First-principles data

Experimentally, Y2S3 (P21/m) has a volume of 23.57 Å³/atom (293 K, diffraction). At the rVV10 level, δ-diyttrium trisulfide (P21/m) shows a volume of 24 Å³/atom.
As measured, LiNO3 (R-3c) has a = 4.692, c = 15.206 Å (calcite type (NaNO3 structure), hexagonal cell, 293 K). At the MS2 level, lithium nitrate (R-3c) shows a lattice constant a of 4.679 Å and a lattice constant c of 15.034 Å.
As measured, Ba3MgNb2O9 (P-3m1) has a volume of 13.64 Å³/atom (diffraction). At the revPBE+D3 level, 1:2 ordered perovskite barium magnesium niobium oxide shows a volume of 14 Å³/atom.
According to BEEF-vdW, dicalcium cuprate (Immm) has an isotropic shear modulus of 57.3 GPa, an isotropic Young's modulus of 145 GPa, an isotropic Poisson's ratio of 0.267, an elastic constant C11 of 166 GPa, an elastic constant C12 of 24.3 GPa and an elastic constant C13 of 39.7 GPa.
As measured, CuAlS2 (I-42d) has a bulk modulus of 99 GPa (chalcopyrite). According to PET-MAD, Reuss's bound at 300 K, on a structure that the potential relaxed and DFT didn't, chalcopyrite copper aluminium disulphide has a bulk modulus of 79 GPa.
As measured, Co2B (I4/mcm) has an ordered moment of 0.764 μB (for Co, saturation magnetization). At the B3LYP level, Co2B (I4/mcm) shows a spin moment of Co of 1.59 μB.
As measured, LiGaTe2 (I-42d) has a = 6.338, c = 11.701 Å (chalcopyrite, 300 K, powder XRD). According to r2SCANh, chalcopyrite lithium gallium ditelluride (I-42d) has a lattice constant a of 6.370 Å and a lattice constant c of 11.804 Å.
Experimentally, NaF (Fm-3m) has a formation enthalpy of -136.3 kcal/mol (NaCl structure, 298 K). At the optB86b-vdW level, rock-salt NaF (Fm-3m) shows an energy of formation of -2.9 eV/atom.